Simulation summary

PBE run on Ta5NbSb2 (P-4m2), -2% biaxial strain in the (001) plane finished: atomic volume = 18.1 Å³/atom
LDA run on Ni3Sn2Bi2 (Cm, No. 8), biaxially strained by -1% in the (010) plane finished: total energy per atom referenced to zero strain = 1.675 meV per atom, mean in-plane stress σ∥ (positive = tensile) = -1.590 GPa
r2SCAN run on GaScN2 (R-3m, No. 166) finished: atomic volume = 10.4 Å³/atom
PET-OMat-S (machine-learned potential) run on FeTeSe (Pmn21, No. 31), ε_[010] = +1.5%, uniaxial (remark: without LO-TO splitting) finished: highest optical phonon frequency at Γ = 271 1/cm
PW91 run on BaCaTi2O6 (Pm, No. 6), pressure: 4 GPa finished: me* = 0.67 m0
PBEsol run on FeCo (R-3m, No. 166) finished: average electron speed at the Fermi level = 2.910 10⁵ m/s, largest on-site spin moment = 2.439 Bohr magnetons; vs measured: FeCo (ordered CsCl type, Pm-3m): ordered moment 3.05 μB (for Fe, approximate)
MACE-MPA-0 (machine-learned potential) run on Ba3SnTi2O9 (P4/mmm), at 4 GPa finished: atomic volume = 13.3 Å³/atom
PET-OMat-S (machine-learned potential) run on Be3SbBi (Pmm2, No. 25) (remark: without LO-TO splitting) finished: highest optical phonon frequency at Γ = 449 1/cm
r2SCAN run on B1 aluminium nitride, (110) plane strained biaxially by -4.5%, remaining dimensions unchanged (remark: without LO-TO splitting) finished: highest optical phonon frequency at Γ = 649 1/cm; vs measured: AlN (F-43m): highest zone-centre phonon 646 cm⁻¹ (film, infrared spectroscopic ellipsometry)
PET-OMAD-S (machine-learned potential) run on strontium pernitride (I4/mmm, No. 139), cell parameters taken from CaN2 (remark: without LO-TO splitting) finished: highest optical phonon frequency at Γ = 1677 1/cm
PET-OMAD-S (machine-learned potential) run on niobium monoarsenide (I41md, No. 109) finished: atomic volume = 17.2 Å³/atom; vs measured: volume 17.39 Å³/atom (diffraction)
rev-vdW-DF2 run on Re2S3Se (P-6m2, No. 187) finished: near-Fermi-level density of states (DOS, window half-width ≈ 0.4 eV) = 0.790 states/eV per atom
PBEsol run on GeMoS4 (Imma, No. 74), cell parameters taken from SnMoS4 finished: mean nearest-neighbour distance = 2.407 Å, average distance from the Ge site to its 6 nearest neighbors = 2.530 Å
LDA (VWN) run on Heusler TbAu2In finished: calculated band gap = 0.00 eV
PBE run on MgCu2TiO4 (C2/m, No. 12), biaxially strained by +2% in the (100) plane finished: a = 11.53 Å, unit cell dimension b = 3.122 Å, c-axis lattice parameter = 5.438 Å, ρ = 4.530 g/cm³, mean nearest-neighbour distance = 1.891 Å, d_min(O–first shell) = 1.842 Å
PBE run on InGa3Al2Sb6 (Cm, No. 8) finished: me* = 0.04 m0
r2SCAN run on Sr3SeTe2 (P-6m2) finished: ΔEf = -2.06 eV atom⁻¹
HSE06@PBE run on Ge2SSe, isolated sheet, both in-plane lattice constants changed by -1% (remark: doubtful: the step to a band edge, which was taken from another method's bands, may not hold here) finished: ionisation energy = 4.26 eV
r2SCAN run on Ta3WVC5 (R3m, No. 160) finished: near-Fermi-level density of states (DOS, window half-width ≈ 0.2 eV) = 0.407 states/eV per atom
PET-MAD-S 1.6 (machine-learned potential) run on ZrWGe4 (P2, No. 3) finished: ΔEf = -0.18 eV atom⁻¹
r2SCAN run on Cd3SnS2Te2 (P4/mmm, No. 123), pressure: 2 GPa finished: atomic volume = 24.7 Å³/atom
PBEsol run on cubic germanium(II) telluride finished: atomic volume = 25.8 Å³/atom; vs measured: volume 27.16 Å³/atom (diffraction)
PBEsol run on Cs4MnAs2Cl12 (R-3m) finished: atomic volume = 28.6 Å³/atom
PET-OMat-S (machine-learned potential) run on Cs4PdNiAs4 (C2/m, No. 12) finished: Voigt–Reuss–Hill shear modulus = 8.59 GPa, E_VRH = 21.66 GPa, VRH Poisson's ratio = 0.260, speed of sound (longitudinal, polycrystalline) = 2.356 km/s, polycrystalline shear wave velocity = 1.341 km/s, Debye temperature derived from elastic moduli = 136.2 K
r2SCAN run on InAlAs2 (P-3m1) finished: ρ = 5.848 g/cm³, mean nearest-neighbour distance = 2.698 Å, a = 3.866 Å, c-axis lattice parameter = 6.398 Å, average distance from the In site to its 6 nearest neighbors = 2.854 Å
PET-OMAD-S (machine-learned potential) run on Pb2HfSnO6 (Pmm2, No. 25), ε_[100] = +0.8%, uniaxial finished: total energy per atom referenced to zero strain = 0.554 meV per atom, uniaxial stress σ (positive in tension) = 1.609 GPa
RPBE run on Cu2SnS3 (Cm), Cm order finished: calculated band gap = 0.00 eV
PBEsol run on MgHgCu (Imma, No. 74) (remark: doubtful: it includes the strain energy of another functional's geometry) finished: ΔEf = -0.09 eV atom⁻¹
PBE+D3(BJ) run on Mg2PCl (R3m, No. 160) (remark: doubtful: the gap is so narrow that the bands may be inverted) finished: me* = 0.19 m0
r2SCAN run on NaSbP2 (Fd-3m) finished: near-Fermi-level density of states (DOS, window half-width ≈ 0.2 eV) = 0.933 states/eV per atom
PBE run on Ta3VS10 (Cm, No. 8) finished: atomic volume = 25.3 Å³/atom
MACE-MPA-0 (machine-learned potential) run on NaLiCu2Se2 (Immm, No. 71) (remark: without LO-TO splitting) finished: highest optical phonon frequency at Γ = 324 1/cm